Computed values

the CrSi2-type niobium digermanide (0001) surface (9.0 Å film) was studied in hybrid DFT (HSE06), where its calculated band gap equals 0.0 eV. Experiment gives bulk NbGe2 (P6222) a band gap of 0 eV (a metal, no gap).

Al substituting for Ge (site 2 of 2) in Ge2ZrTiO6 [R3m] (1 in 6) was studied in DFT (r2SCAN), where its substitution energy equals -1.1 eV.

the HfTaGe (100) surface [I4/mmm] (7.7 Å film) was studied in SOGGA (remark: doubtful: it includes the strain energy of another functional's geometry), where its surface energy equals 2.7 J/m2.

Within rev-vdW-DF2, a two-dimensional crystal of SnO2 (tin dioxide) [P-3m1] (3 layers) is found to have a mean electron mass of 0.28 m_e.

Within DFT (r2SCAN), the (100) surface of NiTa2O6 [P42/mnm] (4.7 Å film) is found to have a net moment of 0.2 μB/atom.

Within DFT (PBEsol), the CoPt2Pd2 (110) surface [I4/mmm] (7.6 Å film) is found to have a density of states within about 0.2 eV of the Fermi level of 1.274 states/eV per atom, a spin polarisation near the Fermi level of -22.23 % and a largest spin moment on one atom of 2.055 μB.

Within AM05, CaTaNO2 [Pmc2_1] is found to have a calculated band gap of 1.4 eV. When CaTaNO2 (alloy, Pnma) is measured, the band gap is 2.6 eV.

Within vdW-DF-cx+SOC, the L12-ordered CoPt3 (111) surface (11.1 Å film) is found to have a density of states within about 0.2 eV of the Fermi level of 1.487 states/eV per atom, a largest spin moment on one atom of 1.989 μB and a largest orbital moment on one atom, in size of 0.082 μB.

the CdHg4STe4 (100) surface [Imm2] (9.0 Å film) was studied in hybrid DFT (HSE06), where its electron affinity equals 4.1 eV.

Within hybrid DFT (HSE06), the Ta4Mo3 (100) surface [C2/m] (5.1 Å film) (remark: doubtful: it includes the strain energy of another functional's geometry) is found to have a surface energy of 3.1 J/m2.

CsCl-type CaPd [Pm-3m] was studied in hybrid DFT (HSE06), where its density of states within about 0.4 eV of the Fermi level equals 0.327 states/eV per atom.

Within DFT (r2SCAN), a neutral indium vacancy defect (Vac_{In}) in Sr3PtIn3Sn2 [P31m] (27-atom cell, from the pure elements) (remark: doubtful) is found to have a defect formation energy of 1.4 eV.